How well do first-principles methods describe DyNi2B2C (I4/mmm)?

### Bulk modulus
| source | value | notes |
|---|---|---|
| r2SCAN meta-GGA | 197 GPa | calculated |
| lab | 200 GPa | - |

### Resistivity at 300 K
| source | value | notes |
|---|---|---|
| r2SCAN meta-GGA | 32 μΩ cm | calculated |
| lab | 41.6 μΩ cm | single crystal, in the basal plane, 295 K, in-plane resistivity |

### Superconducting temperature
| source | value | notes |
|---|---|---|
| r²SCAN, by McMillan's formula without 4f moments | 7.8 K | calculated |
| r²SCAN, by Allen and Dynes formula without 4f moments | 8.1 K | calculated |
| lab | 5.8 K | onset |
| lab | 6.5 K | approximate |
| lab | 6 K | - |